Formula & Space group & Theory & Remark & Result & measured \\
\hline
rock-salt HfN & Fm$\bar{3}$m & vdW-DF & - & volume 12 Å³ per atom & volume = 11.53 Å³/atom (diffraction) \\
orthorhombic TaW$_{2}$MoC$_{4}$ & Pmm2 & PBEsol & - & volume 10 Å³ per atom & - \\
cubic IrCuAl & F$\bar{4}$3m & PET-OMAD-S (machine-learned potential) & - & longitudinal speed of sound in a polycrystal 4.245 km/s; transverse speed of sound in a polycrystal 1.164 km/s; elastic Debye temperature 160.7 K & - \\
Ti3Ta3Al2 & R32 & PBEsol & - & energy of formation -0.2 eV per atom & - \\
LiPN2 & I-42d & PBE & - & energy of formation -0.8 eV per atom & - \\
TiP & P63/mmc & PET-MAD-S 1.6 (machine-learned potential) & doubtful: it relaxed to a cell whose proportions differ from the given one's by over 8% & energy of formation -1.3 eV per atom & TiP (hexagonal, P63/mmc): formation enthalpy = -283 kJ/mol (298 K) \\
trigonal TiSiC$_{2}$ & P3m1 & PBEsol & doubtful & mean electronic relative permittivity 14.05; mean lattice thermal conductivity at 300 K 86.62 W/(m K); lattice thermal conductivity across the c axis at 300 K 101.9 W/(m K); lattice thermal conductivity along the c axis at 300 K 56.08 W/(m K); mean lattice thermal conductivity at 300 K with a single isotope of each element 92.50 W/(m K); long-wavelength refractive index (mean over directions) 3.748 & - \\
antifluorite Rb$_{2}$Te & Fm$\bar{3}$m & LDA & - & mean electron mass 0.28 electron masses & - \\